DFT results

Formula	Space group	Case	Method	Remark	Result	experimental value
tetragonal Eu2CoIn8	P4/mmm	-	PBE+U	-	highest spin moment of any atom 6.730 μ_B	-
trigonal cadmium metaarsenate	P-31m	-	vdW-DF	-	elastic stiffness constant C33 145.0 GPa; elastic stiffness constant C44 41.13 GPa; Poisson's ratio νH in the Hill approximation 0.292; polycrystalline longitudinal sound velocity 6.051 km/s; speed of sound (shear waves, polycrystal) 3.280 km/s; Debye temperature (elastic) 472.3 K	-
BAl5N5P	P3m1	-	LDA	-	formation enthalpy -1.47 eV atom⁻¹	-
monoclinic GaAl2BAs4	Cm	-	SevenNet-l3i5 (machine-learned potential)	-	mean atomic volume 21.1 Å³/atom	-
pyrargyrite silver thioantimonite	-	(0001) biaxial strain, ε = +1.2%	LDA	doubtful: the gap is so narrow that the bands may be inverted	directionally averaged hole effective mass (harmonic mean) 0.405 m_e	-
orthorhombic HfZrTi2Si8	Amm2	(001) biaxial strain, ε = +2%	PET-OMat-S (machine-learned potential)	-	mean atomic volume 15.9 Å³/atom	-
Y2O3	P-3m1	on the lattice of La2O3	PBE0	-	computed band gap 5.72 eV	unstrained Y2O3 (Ia-3): band gap = 5.6 eV (approximate value)
cubic TaRu3	Pm-3m	-	PBE	-	mean atomic volume 14.8 Å³/atom	-
Nb2RuC	P63/mmc	-	PET-OMat-S (machine-learned potential)	-	mean atomic volume 14.1 Å³/atom	-
tetragonal VPd3	I4/mmm	-	WC	-	magnetization M 0.23 μB/atom	-
MoC	P63/mmc	-	PBEsol	-	DOS within ~0.4 eV of EF 0.360 states/eV per atom	-
monoclinic HfPt3Te8	C2/m	-	PBE+D3(BJ)	-	ρ_calc 9.541 g/cm^3; average nearest-neighbor distance ⟨dNN⟩ 2.727 Å; unit-cell edge length a 11.08 Å; lattice parameter b 8.069 Å; unit cell dimension c 6.947 Å; angle between the a and c axes of the conventional cell 90.14 °	-
monoclinic InAlGa3Sb5	Pm	uniaxially strained by +3% along [001]	PBEsol	-	mean atomic volume 30.5 Å³/atom	-
orthorhombic BiSbS3	Pnma	-	MACE-MPA-0 (machine-learned potential)	-	formation enthalpy -0.32 eV atom⁻¹	-
orthorhombic W5Co	Cmmm	-	LDA	-	DOS within ~0.2 eV of EF 0.968 states/eV per atom; spin polarization near EF -17.80 %; highest spin moment of any atom 1.032 μ_B	-
wurtzite indium antimonide	-	+3% (11-20) biaxial strain, out-of-plane dimension fixed	PBE	-	frequency of the lowest Γ-point optical mode (negative values denote imaginary frequencies) 33.50 cm⁻¹	-
gallium arsenide	-	-	PBE+D4	-	Poisson's ratio νH in the Hill approximation 0.245; empirically predicted hardness HV 6.471 GPa; polycrystalline longitudinal sound velocity 4.901 km/s; speed of sound (shear waves, polycrystal) 2.847 km/s; Debye temperature (elastic) 332.1 K	Poisson's ratio = 0.29 (sphalerite), Knoop hardness = 750 kgf/mm² (300 K), longitudinal speed of sound = 5.2 km/s (293 K), transverse speed of sound = 3.35 km/s (300 K), Debye temperature = 344 K (0 K)
orthorhombic WTiSi4	Cmme	-	r²SCAN	-	ρ_calc 6.946 g/cm^3; average nearest-neighbor distance ⟨dNN⟩ 2.621 Å; unit-cell edge length a 4.535 Å; lattice parameter b 7.955 Å; unit cell dimension c 9.120 Å; average nearest-neighbor distance at the 10-coordinate Ti site 2.638 Å	-
gallium antimonide	-	(110) biaxial strain, ε = +2.4%	PBE+D4	doubtful: the pseudopotential, basis or grid may have caused an error	frequency of the lowest Γ-point optical mode (negative values denote imaginary frequencies) 214.8 cm⁻¹	-
trigonal RhPt2	P-3m1	+2.25% (0001) biaxial strain, out-of-plane dimension fixed	PBE	-	frequency of the lowest Γ-point optical mode (negative values denote imaginary frequencies) 71.23 cm⁻¹	-
orthorhombic CsCu2Cl3	Cmcm	+1.6% (001) biaxial strain, out-of-plane dimension fixed	r²SCAN	-	average nearest-neighbor distance ⟨dNN⟩ 2.521 Å; shortest Cs–neighbor distance in the first coordination shell 3.554 Å; longest Cs–X distance (X = first-shell neighbor) 3.648 Å	-
trigonal ScTaO2Te2	P3m1	-	PBE+D3(BJ)	-	DOS within ~0.2 eV of EF 0.662 states/eV per atom	-
Ti	Im-3m	-	MEAM (force field)	-	mean atomic volume 17.6 Å³/atom	volume = 17.68 Å³/atom (298 K, diffraction)
orthorhombic tantalum pentoxide	Cmmm	(100) biaxial strain, ε = +1%	PBE	-	longest O–X distance (X = first-shell neighbor) 2.249 Å; relative change in the (100) interplanar spacing -0.679 %	-
monoclinic Al3BN4	Pm	-	PBEsol	-	unit-cell edge length a 4.789 Å; lattice parameter b 2.988 Å; unit cell dimension c 10.38 Å; ρ_calc 3.306 g/cm^3; average nearest-neighbor distance ⟨dNN⟩ 1.741 Å; angle between the a and c axes of the conventional cell 90.40 °	-
tetragonal HfSnSe4	I41/a	-	PBE	doubtful	DOS within ~0.4 eV of EF 0.267 states/eV per atom	-
rhombohedral GeSi3C6	R3m	pressure: 2 GPa	rev-vdW-DF2	-	unit-cell edge length a 2.804 Å; unit cell dimension c 44.07 Å; ρ_calc 3.799 g/cm^3; average nearest-neighbor distance ⟨dNN⟩ 1.740 Å; shortest Si–neighbor distance in the first coordination shell 1.814 Å; longest Si–X distance (X = first-shell neighbor) 2.378 Å	-
rhombohedral Ga3Al2P5	R3m	-	PBEsol	-	computed band gap 1.50 eV	-
tetragonal Mn2ReCSn	P4/mmm	(001) biaxial strain, ε = +1%	PW91	-	DOS within ~0.2 eV of EF 0.739 states/eV per atom; spin polarization near EF -7.61 %; highest spin moment of any atom 1.591 μ_B	-
trigonal KAgBr2	P-3m1	(0001) biaxial strain, ε = -0.75%	PBEsol	-	frequency of the lowest Γ-point optical mode (negative values denote imaginary frequencies) 64.28 cm⁻¹; average high-frequency dielectric constant 3.879; n∞ (orientational average) 1.970; optical anisotropy Δn (ne − no) -0.093	-
rhombohedral ScBi2GaO6	R3	uniaxially strained by -0.5% along [0001]	PBE	-	mean atomic volume 13.4 Å³/atom	-
VTaCN	P3m1	-	PBE	-	mean atomic volume 10.1 Å³/atom	-